DFT results

crystal	symmetry	system	method	remark	electron affinity [eV]	observed
ferroelectric NaNO₂(110) surface	-	15.2-Å-thick slab	revTPSS	-	3.1	-
LaSiGeTaO₈(100) surface	I4̄m2	3.5-Å-thick slab	DFT (PBEsol)	-	4.8	-
zinc-blende ZnSe	F-43m	(110) surface, 10.0 Å film	DFT (r2SCAN)	-	3.6	electron affinity = 4.12 eV ((110) face, photoemission ionisation energy minus band gap)
HfTiO4	Pmma	(100) surface, 7.8 Å film	hybrid DFT (HSE06)	-	3.9	-
zinc-blende SnC	F-43m	(110) surface, 5.3 Å film, hydrogen-capped	HSE06+D3(BJ)	-	2.1	-
Sb₂SeTe₂	-	2D sheet	WC	doubtful	4.7	-
Sn₂PtSSe₅	Cm	2D sheet, 1L	PBE+D3(BJ)	doubtful	4.6	-
HfSSe	-	neutral sulfur on the selenium site (S_{Se}) in a sheet, +2.4% in-plane biaxial strain, 36-atom supercell	DFT (PBEsol)	doubtful	5.0	-
InGaSe2	Cm	sheet, 4 layers	DFT-LDA	doubtful	4.4	-
InSb-I(110) surface	-	13.8-Å-thick slab	DFT (r2SCAN)	-	4.0	electron affinity = 4.59 eV (single crystal, (110) face, photoelectric threshold minus gap)
InI	-	2D sheet	DFT (PBE)	-	2.7	-
TiO2-II	Pbcn	(100) surface, 9.2 Å film	revPBE	-	5.2	TiO2 (rutile, P42/mnm): electron affinity = 4 eV
MgGeO₃(100) surface	C2/m	18.5-Å-thick slab	DFT (PBEsol)	-	5.0	-
MgLiBi(110) surface	F4̄3m	9.2-Å-thick slab	BLYP	doubtful: the cells may differ in a second way, such as a distortion that only some of them made, so their differences needn't come from the stated change	2.6	-
monoclinic NaOH(010) surface	P2₁/m	10.1-Å-thick slab	DFT (PBE)	-	1.4	-
Al₃BP₄(010) surface	Cm	7.4-Å-thick slab	PBE0@PBE	-	3.3	-